Calculated properties

ordered Sc0.6In0.4N, (100) film, about 9 Å thick ({211} on the underlying cubic axes), with Y for the outermost Sc
functional: DFT-PBEsol
nearest-neighbor distance averaged over all atoms: 2.145 Å
vertical height h between the lowest and highest atoms: 8.212 Å
distance from a substituted site to the nearest host atom in the film: 2.141 Å

ordered Sc0.8In0.2N (space group R-3m, no. 166)
functional: DFT-PBE
lattice constant a: 3.227 Å
c lattice constant: 39.24 Å

Hf2S2SeTe (space group P3m1, no. 156), Y-on-Hf substitution (6-fold site), 1 in 8
functional: DFT-r2SCAN
remark: doubtful: it includes the strain energy of another functional's geometry
ΔE_sub: -0.30 eV

LaRhGe3 (space group I4mm), (100) surface, 8.8 Å film
functional: DFT-PBEsol
electron work function: 4.13 eV

titanium trialuminide (TiAl3) (space group C2/m, no. 12), Hf-on-Ti substitution, 1 in 6
functional: DFT (LDA)
remark: doubtful: it includes the strain energy of another functional's geometry
ΔE_sub: 0.19 eV

ordered Ga1.5Al0.5O3 (space group R3, no. 146), Hg-on-Ga substitution (site 3 of 3), 1 in 12
functional: MACE-MPA-0 (machine-learned potential)
ΔE_sub: 5.81 eV

SrAl2Si2 (space group P-3m1, no. 164), (10-11) face, 13.0 Å film
functional: PBE+D3(BJ)
remark: doubtful
density of states N(E) averaged over approximately EF ± 0.2 eV: 0.059 states/eV per atom

HfZrRu2Sb2 (space group R3m, no. 160), (11-20) face, 4.4 Å film
functional: DFT-PBEsol
electron work function: 3.97 eV

In2Ga2AlP5 (space group Cm, no. 8), neutral Al on the P site (next to 4 In), 30-atom cell
functional: DFT-PBE
calculated electronic gap between occupied and empty levels: 0.000 eV

cadmium(II) oxide (CdO) (space group F-43m, no. 216)
functional: DFT-PBE
V/N: 17.1 Å3/atom
measured: CdO (Fm-3m): volume 12.94 Å³/atom (diffraction)

Lu4SeS3 (space group Pm-3m)
functional: DFT-r2SCAN
density of states N(E) averaged over approximately EF ± 0.4 eV: 0.388 states/eV per atom
G_Hill: 43.49 GPa
polycrystalline Young's modulus (Hill): 114.8 GPa
highest phonon frequency at q = 0 for the cell used in the calculation: 277.4 cm-1
ΔH_mix relative to LuS (Fm-3m) and LuSe (Fm-3m): 22.17 meV/atom

In2AlAs2Sb (space group P3m1, no. 156)
functional: DFT-PBEsol
C33: 105.0 GPa
C44: 22.72 GPa
νH: 0.299
empirically predicted hardness HV: 3.827 GPa

FeB-type hafnium monosilicide, (010) face, 3.8 Å film
functional: DFT-PBE
electron work function: 4.21 eV

MgZnO2 (space group P3m1), Ag substituting for Zn (site 1 of 2), 1 in 8
functional: r²SCAN0
calculated largest Eg near the Fermi energy: 2.185 eV
calculated electronic gap between occupied and empty levels: 0.000 eV
net μ_spin per cell: 1 μB
largest local magnetic moment (spin contribution): 0.284 μB
measured: MgZnO2 (alloy, P63mc): band gap 4.5 eV (film)

tin(IV) sulfide (SnS2) (space group Fd-3m, no. 227)
functional: PET-MAD-S 1.6 (machine-learned potential)
V/N: 23.6 Å3/atom

bismuth selenoiodide (BiSeI) (space group Pnma, no. 62)
functional: DFT-r2SCAN
calculated band-gap energy: 1.87 eV
measured: optical gap 1.29 eV (roughly, at an unstated temperature, by diffuse reflectance, on a single crystal)

α-NaHg
functional: DFT-PBE
lattice constant a: 7.352 Å
unit-cell edge length b: 10.83 Å
c lattice constant: 5.333 Å
measured: a = 7.19, b = 10.79, c = 5.21 Å (diffraction, on the paper's own axes)

tetragonal lanthanum dicarbide (space group I4/mmm, no. 139), (001) face, 9.8 Å film
functional: DFT-r2SCAN
density of states N(E) averaged over approximately EF ± 0.2 eV: 0.405 states/eV per atom

Nb (space group Im-3m), Ta substituting for Nb, 1 in 32
functional: PET-OMat-S (machine-learned potential)
ΔE_sub: -0.01 eV

FeAs2 (space group Pnnm), Rh substituting for Fe, 1 in 8
functional: DFT (LDA)
remark: doubtful: the moment doesn't fit the electron count, so bands are partly filled on this k-mesh
calculated electronic gap between occupied and empty levels: 0.000 eV

ScVGe4 (space group F222, no. 22), (110) face, 4.3 Å film
functional: DFT (LDA)
density of states N(E) averaged over approximately EF ± 0.2 eV: 0.630 states/eV per atom

ordered InTe0.5Se0.5 (space group R3m, no. 160), sheet, 1 layer
functional: PW91
electron effective mass: 0.17 m₀

iron ditelluride (FeTe2), (010) film, about 9 Å thick
functional: DFT (LDA)
density of states N(E) averaged over approximately EF ± 0.2 eV: 1.028 states/eV per atom
spin polarization near EF: -45.45 %
largest local magnetic moment (spin contribution): 1.571 μB

ordered HfSe1.5S0.5, sheet
functional: optB88-vdW
remark: doubtful
valence band maximum below the vacuum level: 6.01 eV